At the optB88-vdW level, Ge2 Si2 Ta1 Zr3 (Pm) shows a volume of 17.9 Å³/atom.

According to PET-OMat-S (machine-learned potential), Ba2 Fe3 La1 O9 (P3̄m1) (-1% uniaxial strain along [11-20]) has a volume of 12.6 Å³/atom.

In the lab, RuAl (Pm-3m) shows a volume of 13.39 Å³/atom (diffraction). At the revPBE level, B2 RuAl shows a volume of 13.7 Å³/atom.

According to DFT-PBE, C3 Hf1 Mo1 Ta1 (C2/c) (-2% uniaxial strain along [010]) has a volume of 11.2 Å³/atom.